DFT results

Calculations on γ-Ge₃N₄ (space group Fd3̄m, #227) (geometry optimized with r2SCAN) with CAM-B3LYP yield a theoretical band gap of 6.41 eV.
With DFT-PBE, we obtain for scheelite-type CaMoO₄ a theoretical band gap of 3.39 eV. In experiments on it, the band gap is 3.87 eV (powder, optical band gap).